Computed values

Compound	Symmetry	Case	Functional	Result	measured
tetragonal TlAgI2	I4/mcm, No. 140	-	r²SCAN	electronic permittivity by r2SCAN 6.13	-
trigonal LaSnSbO6	P312, No. 149	temperature: 300, carriers: electrons, doping: 19	r²SCAN	electronic permittivity, as AMSET was given it 3.7; static permittivity, as AMSET was given it 13.6; polar phonon's effective energy 49 meV; longitudinal modulus, as AMSET was given it 218 GPa	-
trigonal Sr3O2(CN2)	P-3m1, No. 164	-	r²SCAN	density 4.12 g/cm³; energy above competing phases 26 meV/atom; cohesive energy 5.49 eV/atom	-
monoclinic Ba3Cd2As4	C2/m, No. 12	-	r2SCAN+rVV10	volume 29.5 Å³/atom	volume 29.56 Å³/atom (296 K, diffraction)
monoclinic NH4SbS2	C2/c, No. 15	-	HSE	calculated least direct gap 2.48 eV	-
monoclinic NaBaCd4As4	P2/m, No. 10	wavelength: 1550, thickness: 10	r²SCAN	least plasma energy over polarisations 1.61 eV; reflectance at 1550 nm 57 %; plasmonic quality −ε1/ε2 at 1550 nm 0.43; lightness L* 60; redness a* 1; yellowness b* -11	-
orthorhombic KCu2TaS4	Ama2, No. 40	-	r2SCAN+rVV10	formation energy -0.98 eV/atom	-
rhombohedral Ni4H5	R-3m, No. 166	-	GGA-PBEsol	mean linear thermal expansion at 300 K in the full quasi-harmonic approximation by PBEsol 20.9 10⁻⁶/K; share of the other modes' expansion at 300 K that stiffening modes cancel, by PBEsol 0.0 %	-
monoclinic CaGaF5	C2/c, No. 15	temperature: 300	r²SCAN	share of the heat-carrying phonons' scattering that is by four-phonon collisions at 300 K by the Boltzmann equation in r2SCAN 29 %; free path beyond which half of the heat is carried at 300 K by the Boltzmann equation in r2SCAN 3.4 nm	-
tetragonal Ra2IrH4	P42/mnm, No. 136	-	r²SCAN	volume 20.0 Å³/atom	-
orthorhombic K2LaO(AsO4)	Ima2, No. 46	-	r²SCAN	density 4.14 g/cm³; cohesive energy 4.85 eV/atom	-
tetragonal Ba3Au2	P4/mbm, No. 127	-	anisotropic Eliashberg theory in PBEsol	superconducting temperature by anisotropic Eliashberg theory 0.0 K	-
Te3S	P3121	-	r2SCAN, averaged at 300 K	mean hole mass 0.41 mₑ	-
cubic Sc2TcRh	Fm-3m, No. 225	-	GGA-PBEsol	logarithmic mean energy of the phonons that couple 17.7 meV; London penetration depth without defects 36 nm; coherence length without defects 850 nm; product of λ and the phonons' mean square energy 171 meV²	-
orthorhombic TiNiB	Cmcm, No. 63	compare: mixture	GGA-PBE	volume in PBE 10.58 Å³ per atom; formation energy in PBE -0.699 eV per atom	-
Cs2W2O7	P-3m1	-	r²SCAN	density 4.19 g/cm³; cohesive energy 5.67 eV/atom	-